According to HSE06@PBE, a two-dimensional crystal of In₂SeS (double layer, interlayer rotation 180°, Se at the S top site) has a theoretical band gap Eg of 2.02 eV. According to r2SCAN meta-GGA, rock-salt TiN (Fm-3m) has an average volume per atom of 9.5 Å³/atom. Experiment gives TiN (Fm-3m) a volume of 9.49 Å³/atom (diffraction). At the vdW-DF-cx level, MnP-type PdGe shows an enthalpy of formation of -0.49 eV per atom. According to DFT (PBEsol), Sr₄As₂O (I4/mmm) has an average volume per atom of 26.9 Å³/atom. According to DFT-LDA, LiAgPdO2 (Imm2) has a me* of 0.73 m₀. At the DFT-LDA level, Pd₄SnPbGe₂ (P2₁) (superlattice with a 2 + 2 repeat) shows a density of states within about 0.4 eV of the Fermi energy of 0.284 states/eV per atom. According to DFT (PBEsol), Mg3S2Se (R3) has a harmonic mean of the directional hole effective masses of 0.678 m₀. At the r2SCAN meta-GGA level, Ta2MoWCN (P2/m) (2 + 2 superlattice) shows a mass per unit volume of 14.22 g cm⁻³, an avg. NN distance rNN of 2.136 Å, an a-axis length of 5.343 Å, a b of 3.071 Å, a c-axis lattice parameter of 9.505 Å and a lattice angle β of the conventional cell of 90.40 deg. At the PBEsol+D3(BJ) level, a two-dimensional crystal of LaLuGeI₂ (remark: doubtful: it includes the strain energy of another functional's geometry) shows an enthalpy of formation of -1.33 eV per atom. According to r2SCAN meta-GGA, PdPtGeSi (Pm) (superlattice with a 1 + 1 repeat) has a mass per unit volume of 10.67 g cm⁻³, an avg. NN distance rNN of 2.447 Å, an a-axis length of 5.669 Å, a b of 3.612 Å, a c-axis lattice parameter of 6.115 Å and a lattice angle β of the conventional cell of 90.14 deg. According to DFT (PBE), NiRuSi₄ (P4/nmm) (superlattice with a 2 + 2 repeat) has an average volume per atom of 14.4 Å³/atom. At the r²SCAN+D3(BJ) level, a two-dimensional crystal of GaSe shows an ionization potential of 6.14 eV. According to SevenNet-l3i5 (machine-learned potential), TaNbC₂ (P6̄m2) has an average volume per atom of 11.7 Å³/atom. According to r2SCAN meta-GGA, ThNCl (P4/nmm) has an enthalpy of formation of -2.45 eV per atom. According to PET-OMAD-S (machine-learned potential), Ag₂Cu₄SnAu (P3m1) (superlattice with a 1 + 1 repeat) has a bulk modulus K of 115 GPa. According to PBE+D3, In₂Ga₄AsPSb₄ (P3m1) (superlattice with a 2 + 2 repeat) has an enthalpy of formation of -0.19 eV per atom. At the PET-OMAD-S (machine-learned potential) level, CsSc₂CAs (P4mm) shows an elastic tensor component C44 of 3.04 GPa, a maximum phonon frequency at Γ (simulation cell) of 406.7 1/cm and a Poisson's ratio (Voigt–Reuss–Hill average) of 0.325. According to DFT-LDA, a two-dimensional crystal of InGaS₂ has an enthalpy of formation of -0.60 eV per atom. According to DFT (PBEsol), HfVCN (P4/mmm) (remark: doubtful) has a theoretical band gap Eg of 0.00 eV. According to PET-MAD-S 1.6 (machine-learned potential), Cd₂PCl (P3m1) has an enthalpy of formation of -0.52 eV per atom. At the DFT (PBEsol) level, Sn2Pb2S2SeTe (Pm) (2 + 2 superlattice) shows an average distance from Sn to its 2 nearest neighbors of 2.795 Å and an average distance from Pb to its 2 nearest neighbors of 2.925 Å. At the SevenNet-l3i5 (machine-learned potential) level, ZnInPS (R3m) shows an enthalpy of formation of -0.46 eV per atom. At the revPBE level, Pb₄TeSSe₂ (P4mm) (superlattice with a 1 + 1 repeat) shows a harmonic mean of the directional hole effective masses of 0.207 m₀. At the PBEsol+D3 level, a two-dimensional crystal of InS (bilayer, one layer rotated by 180°, S directly above S) shows a theoretical band gap Eg of 1.41 eV. At the DFT-LDA level, a two-dimensional crystal of InTe shows a theoretical Eg (direct) of 1.722 eV. At the r2SCAN meta-GGA level, Sr₂HfTaO₆ (P4/mmm) (superlattice with a 1 + 1 repeat) shows a density of states within about 0.4 eV of the Fermi energy of 0.182 states/eV per atom. According to PBE+D3(BJ), a two-dimensional crystal of PbI₂ (bilayer, parallel stacking, I over Pb) has an ionization potential of 6.25 eV. At the DFT-LDA level, TaWN (R3̄m) (superlattice with a 2 + 2 repeat) shows a density of states within about 0.4 eV of the Fermi energy of 0.487 states/eV per atom. At the PET-OMAD-S (machine-learned potential) level, face-centered cubic Au shows an average volume per atom of 16.9 Å³/atom. As measured, Au (Fm-3m) has a volume of 16.88 Å³/atom (293 K, diffraction). According to DFT (PBEsol), trigonal LiNbO₃ has an a-axis length of 5.133 Å, a c-axis lattice parameter of 13.81 Å, a mass per unit volume of 4.674 g cm⁻³, an avg. NN distance rNN of 1.917 Å and an average distance from Nb to its 6 nearest neighbors of 1.997 Å. Measurements on it find a = 5.148 Å (trigonal, single crystal) and a density of 4.64 g/cm³ (298 K). At the DFT (PBEsol) level, Li₄Hf₂TaV (Pmm2) (superlattice with a 1 + 1 repeat) shows a mass per unit volume of 7.238 g cm⁻³, an avg. NN distance rNN of 2.713 Å, an a-axis length of 2.799 Å, a b of 10.55 Å, a c-axis lattice parameter of 4.788 Å and an average distance from Ta to its 12 nearest neighbors of 2.942 Å. According to PET-OMat-S (machine-learned potential), HfTaZr₂Nb₂N₆ (P3m1) (superlattice with a 1 + 1 repeat) has an enthalpy of formation of -1.38 eV per atom.